Relaxed structures from a DFT study of Gd on Cd's site in CdS (F-43m)

They can include metastable forms and reference structures, such as a clean host or a free molecule. Learned potentials proposed many of the starting structures, and made any amorphous part.

A periodic cell (Cd26GdS27, charge +1), relaxed in r2SCAN:
54
Lattice="-8.8163 0 8.8163 0 8.8163 8.8163 -8.8163 8.8163 0" pbc="T T T"
Cd -2.975 2.983 0.031
Cd -5.826 5.838 0.02
Cd -5.879 2.948 2.939
Cd -2.942 5.885 2.943
Cd -2.984 0.04 2.986
Cd -0.029 2.985 2.975
Cd -8.79 5.833 2.988
Cd -5.84 8.806 2.975
S -4.407 4.405 4.409
S -7.347 7.35 4.409
S -10.279 10.283 4.415
Cd -5.832 0.039 5.83
Cd -8.791 2.982 5.845
Cd -0.025 5.838 5.828
Cd -2.975 8.805 5.843
Cd -2.937 2.948 5.878
Cd -11.743 5.9 5.888
Cd -5.874 5.884 5.872
Cd -8.815 8.821 5.889
Cd -5.889 11.752 5.888
S -7.348 4.415 7.347
S -4.41 7.35 7.348
S -7.347 10.281 7.349
S -10.28 7.348 7.351
S -13.218 10.282 7.35
S -10.279 13.223 7.353
Cd -5.841 2.984 8.782
Cd -2.989 5.838 8.791
Cd -8.816 5.893 8.817
Cd -11.743 8.822 8.816
Cd -5.889 8.822 8.817
Cd -8.815 11.747 8.816
Gd -8.811 17.577 8.823
S -10.284 4.415 10.286
S -7.35 7.349 10.283
S -13.222 7.351 10.285
S -16.131 10.33 10.314
S -10.283 10.282 10.285
S -4.413 10.284 10.284
S -13.231 13.217 10.302
S -7.348 13.224 10.28
S -10.352 16.102 10.352
Cd -5.89 5.897 11.743
Cd -8.816 8.822 11.744
Cd -11.746 11.751 11.742
S -10.283 7.352 13.224
S -13.223 10.304 13.227
S -7.352 10.285 13.221
S -16.147 13.219 13.221
S -10.303 13.216 13.231
S -13.224 16.15 13.224
S -10.311 10.32 16.142
S -13.215 13.217 16.146
S -16.097 16.106 16.098

A periodic cell (Cd63GdS64, charge +1), relaxed in r2SCAN:
128
Lattice="-11.755 0 11.755 0 11.755 11.755 -11.755 11.755 0" pbc="T T T"
Cd -2.989 2.991 0.027
Cd -5.873 5.875 0.01
Cd -8.756 8.759 0.018
Cd -5.888 2.949 2.947
Cd -8.81 5.872 2.945
Cd -2.948 5.891 2.948
Cd -5.87 8.813 2.946
Cd -2.996 0.025 2.997
Cd -0.025 2.992 2.989
Cd -11.736 8.758 2.998
Cd -8.765 11.737 2.989
S -4.408 4.408 4.409
S -7.347 7.347 4.408
S -10.289 10.287 4.412
S -13.223 13.222 4.414
Cd -5.878 0.012 5.877
Cd -8.81 2.949 5.868
Cd -2.946 2.949 5.887
Cd -11.745 5.874 5.883
Cd -5.878 5.881 5.878
Cd -0.01 5.876 5.874
Cd -14.694 8.818 5.892
Cd -8.81 8.813 5.885
Cd -2.946 8.813 5.87
Cd -5.877 11.748 5.878
Cd -11.756 11.757 5.896
Cd -8.818 14.694 5.891
S -7.347 4.407 7.347
S -10.288 7.349 7.348
S -4.407 7.347 7.348
S -7.349 10.288 7.349
S -16.161 13.222 7.349
S -13.222 16.161 7.35
S -13.225 10.284 7.352
S -10.286 13.223 7.352
Cd -8.76 0.025 8.758
Cd -5.868 2.949 8.809
Cd -11.732 2.99 8.768
Cd -14.693 5.891 8.818
Cd -8.809 5.89 8.808
Cd -2.945 5.872 8.81
Cd -17.618 8.819 8.815
Cd -11.753 8.822 8.82
Cd -5.886 8.813 8.809
Cd -0.02 8.76 8.757
Cd -2.989 11.736 8.767
Cd -14.691 11.759 8.819
Cd -8.82 11.755 8.82
Cd -11.758 14.692 8.82
Cd -5.89 14.694 8.818
Cd -8.817 17.619 8.816
S -10.288 4.416 10.287
S -7.349 7.349 10.288
S -13.225 7.352 10.285
S -16.158 10.284 10.285
S -10.287 10.286 10.288
S -4.414 10.287 10.289
S -19.096 13.222 10.286
S -13.223 13.222 10.287
S -7.352 13.223 10.286
S -16.161 16.161 10.288
S -10.285 16.157 10.286
S -13.222 19.098 10.288
Cd -8.766 2.992 11.728
Cd -5.882 5.875 11.745
Cd -2.999 8.759 11.735
Cd -11.756 5.9 11.755
Cd -14.691 8.822 11.757
Cd -8.82 8.822 11.753
Cd -17.613 11.757 11.754
Cd -11.755 11.757 11.755
Cd -5.897 11.757 11.757
Cd -14.69 14.692 11.752
Cd -8.82 14.692 11.758
Cd -11.755 17.616 11.755
Gd -11.752 23.476 11.758
S -13.224 4.416 13.224
S -16.162 7.35 13.223
S -10.285 7.352 13.226
S -19.098 10.287 13.221
S -13.223 10.286 13.223
S -7.352 10.284 13.226
S -16.158 13.224 13.224
S -10.287 13.221 13.223
S -4.415 13.222 13.225
S -19.092 16.172 13.237
S -13.224 16.157 13.224
S -7.349 16.16 13.223
S -16.182 19.082 13.241
S -10.287 19.098 13.222
S -22.001 13.267 13.264
S -13.282 21.983 13.282
Cd -8.818 5.891 14.692
Cd -11.758 8.822 14.691
Cd -5.892 8.818 14.694
Cd -14.69 11.755 14.69
Cd -8.82 11.76 14.691
Cd -17.62 14.694 14.691
Cd -11.753 14.692 14.69
Cd -14.694 17.618 14.693
S -13.222 7.35 16.162
S -16.161 10.288 16.161
S -10.285 10.284 16.159
S -19.089 13.237 16.176
S -13.224 13.224 16.158
S -7.349 13.222 16.162
S -22.027 16.172 16.174
S -16.166 16.161 16.166
S -10.288 16.161 16.161
S -19.101 19.097 16.165
S -13.24 19.081 16.182
S -16.178 22.024 16.179
Cd -8.816 8.818 17.618
Cd -11.755 11.757 17.613
Cd -14.693 14.694 17.619
Cd -17.633 17.633 17.632
S -13.222 10.287 19.098
S -16.175 13.236 19.091
S -10.287 13.222 19.096
S -19.099 16.161 19.1
S -13.238 16.171 19.093
S -22.025 19.083 19.084
S -16.164 19.096 19.101
S -19.087 22.024 19.086
S -13.262 13.262 22.006
S -16.172 16.171 22.029
S -19.082 19.082 22.024
S -21.984 21.985 21.984

A periodic cell (Cd26GdS27, charge +1), relaxed in HSE06:
54
Lattice="-8.8163 0 8.8163 0 8.8163 8.8163 -8.8163 8.8163 0" pbc="T T T"
Cd -2.975 2.983 0.031
Cd -5.826 5.838 0.02
Cd -5.879 2.948 2.939
Cd -2.942 5.885 2.943
Cd -2.984 0.04 2.986
Cd -0.029 2.985 2.975
Cd -8.79 5.833 2.988
Cd -5.84 8.806 2.975
S -4.407 4.405 4.409
S -7.347 7.35 4.409
S -10.279 10.283 4.415
Cd -5.832 0.039 5.83
Cd -8.791 2.982 5.845
Cd -0.025 5.838 5.828
Cd -2.975 8.805 5.843
Cd -2.937 2.948 5.878
Cd -11.743 5.9 5.888
Cd -5.874 5.884 5.872
Cd -8.815 8.821 5.889
Cd -5.889 11.752 5.888
S -7.348 4.415 7.347
S -4.41 7.35 7.348
S -7.347 10.281 7.349
S -10.28 7.348 7.351
S -13.218 10.282 7.35
S -10.279 13.223 7.353
Cd -5.841 2.984 8.782
Cd -2.989 5.838 8.791
Cd -8.816 5.893 8.817
Cd -11.743 8.822 8.816
Cd -5.889 8.822 8.817
Cd -8.815 11.747 8.816
Gd -8.811 17.577 8.823
S -10.284 4.415 10.286
S -7.35 7.349 10.283
S -13.222 7.351 10.285
S -16.131 10.33 10.314
S -10.283 10.282 10.285
S -4.413 10.284 10.284
S -13.231 13.217 10.302
S -7.348 13.224 10.28
S -10.352 16.102 10.352
Cd -5.89 5.897 11.743
Cd -8.816 8.822 11.744
Cd -11.746 11.751 11.742
S -10.283 7.352 13.224
S -13.223 10.304 13.227
S -7.352 10.285 13.221
S -16.147 13.219 13.221
S -10.303 13.216 13.231
S -13.224 16.15 13.224
S -10.311 10.32 16.142
S -13.215 13.217 16.146
S -16.097 16.106 16.098

A periodic cell (Cd26GdS27, net moment 1 μB), relaxed in HSE06:
54
Lattice="-8.8163 0 8.8163 0 8.8163 8.8163 -8.8163 8.8163 0" pbc="T T T"
Cd -2.975 2.983 0.031
Cd -5.826 5.838 0.02
Cd -5.879 2.948 2.939
Cd -2.942 5.885 2.943
Cd -2.984 0.04 2.986
Cd -0.029 2.985 2.975
Cd -8.79 5.833 2.988
Cd -5.84 8.806 2.975
S -4.407 4.405 4.409
S -7.347 7.35 4.409
S -10.279 10.283 4.415
Cd -5.832 0.039 5.83
Cd -8.791 2.982 5.845
Cd -0.025 5.838 5.828
Cd -2.975 8.805 5.843
Cd -2.937 2.948 5.878
Cd -11.743 5.9 5.888
Cd -5.874 5.884 5.872
Cd -8.815 8.821 5.889
Cd -5.889 11.752 5.888
S -7.348 4.415 7.347
S -4.41 7.35 7.348
S -7.347 10.281 7.349
S -10.28 7.348 7.351
S -13.218 10.282 7.35
S -10.279 13.223 7.353
Cd -5.841 2.984 8.782
Cd -2.989 5.838 8.791
Cd -8.816 5.893 8.817
Cd -11.743 8.822 8.816
Cd -5.889 8.822 8.817
Cd -8.815 11.747 8.816
Gd -8.811 17.577 8.823
S -10.284 4.415 10.286
S -7.35 7.349 10.283
S -13.222 7.351 10.285
S -16.131 10.33 10.314
S -10.283 10.282 10.285
S -4.413 10.284 10.284
S -13.231 13.217 10.302
S -7.348 13.224 10.28
S -10.352 16.102 10.352
Cd -5.89 5.897 11.743
Cd -8.816 8.822 11.744
Cd -11.746 11.751 11.742
S -10.283 7.352 13.224
S -13.223 10.304 13.227
S -7.352 10.285 13.221
S -16.147 13.219 13.221
S -10.303 13.216 13.231
S -13.224 16.15 13.224
S -10.311 10.32 16.142
S -13.215 13.217 16.146
S -16.097 16.106 16.098

A periodic cell (Cd26GdS27, charge +1), relaxed in DD-RSH-CAM:
54
Lattice="-8.8163 0 8.8163 0 8.8163 8.8163 -8.8163 8.8163 0" pbc="T T T"
Cd -2.975 2.983 0.031
Cd -5.826 5.838 0.02
Cd -5.879 2.948 2.939
Cd -2.942 5.885 2.943
Cd -2.984 0.04 2.986
Cd -0.029 2.985 2.975
Cd -8.79 5.833 2.988
Cd -5.84 8.806 2.975
S -4.407 4.405 4.409
S -7.347 7.35 4.409
S -10.279 10.283 4.415
Cd -5.832 0.039 5.83
Cd -8.791 2.982 5.845
Cd -0.025 5.838 5.828
Cd -2.975 8.805 5.843
Cd -2.937 2.948 5.878
Cd -11.743 5.9 5.888
Cd -5.874 5.884 5.872
Cd -8.815 8.821 5.889
Cd -5.889 11.752 5.888
S -7.348 4.415 7.347
S -4.41 7.35 7.348
S -7.347 10.281 7.349
S -10.28 7.348 7.351
S -13.218 10.282 7.35
S -10.279 13.223 7.353
Cd -5.841 2.984 8.782
Cd -2.989 5.838 8.791
Cd -8.816 5.893 8.817
Cd -11.743 8.822 8.816
Cd -5.889 8.822 8.817
Cd -8.815 11.747 8.816
Gd -8.811 17.577 8.823
S -10.284 4.415 10.286
S -7.35 7.349 10.283
S -13.222 7.351 10.285
S -16.131 10.33 10.314
S -10.283 10.282 10.285
S -4.413 10.284 10.284
S -13.231 13.217 10.302
S -7.348 13.224 10.28
S -10.352 16.102 10.352
Cd -5.89 5.897 11.743
Cd -8.816 8.822 11.744
Cd -11.746 11.751 11.742
S -10.283 7.352 13.224
S -13.223 10.304 13.227
S -7.352 10.285 13.221
S -16.147 13.219 13.221
S -10.303 13.216 13.231
S -13.224 16.15 13.224
S -10.311 10.32 16.142
S -13.215 13.217 16.146
S -16.097 16.106 16.098

A periodic cell (Cd26GdS27, net moment 1 μB), relaxed in DD-RSH-CAM:
54
Lattice="-8.8163 0 8.8163 0 8.8163 8.8163 -8.8163 8.8163 0" pbc="T T T"
Cd -2.975 2.983 0.031
Cd -5.826 5.838 0.02
Cd -5.879 2.948 2.939
Cd -2.942 5.885 2.943
Cd -2.984 0.04 2.986
Cd -0.029 2.985 2.975
Cd -8.79 5.833 2.988
Cd -5.84 8.806 2.975
S -4.407 4.405 4.409
S -7.347 7.35 4.409
S -10.279 10.283 4.415
Cd -5.832 0.039 5.83
Cd -8.791 2.982 5.845
Cd -0.025 5.838 5.828
Cd -2.975 8.805 5.843
Cd -2.937 2.948 5.878
Cd -11.743 5.9 5.888
Cd -5.874 5.884 5.872
Cd -8.815 8.821 5.889
Cd -5.889 11.752 5.888
S -7.348 4.415 7.347
S -4.41 7.35 7.348
S -7.347 10.281 7.349
S -10.28 7.348 7.351
S -13.218 10.282 7.35
S -10.279 13.223 7.353
Cd -5.841 2.984 8.782
Cd -2.989 5.838 8.791
Cd -8.816 5.893 8.817
Cd -11.743 8.822 8.816
Cd -5.889 8.822 8.817
Cd -8.815 11.747 8.816
Gd -8.811 17.577 8.823
S -10.284 4.415 10.286
S -7.35 7.349 10.283
S -13.222 7.351 10.285
S -16.131 10.33 10.314
S -10.283 10.282 10.285
S -4.413 10.284 10.284
S -13.231 13.217 10.302
S -7.348 13.224 10.28
S -10.352 16.102 10.352
Cd -5.89 5.897 11.743
Cd -8.816 8.822 11.744
Cd -11.746 11.751 11.742
S -10.283 7.352 13.224
S -13.223 10.304 13.227
S -7.352 10.285 13.221
S -16.147 13.219 13.221
S -10.303 13.216 13.231
S -13.224 16.15 13.224
S -10.311 10.32 16.142
S -13.215 13.217 16.146
S -16.097 16.106 16.098
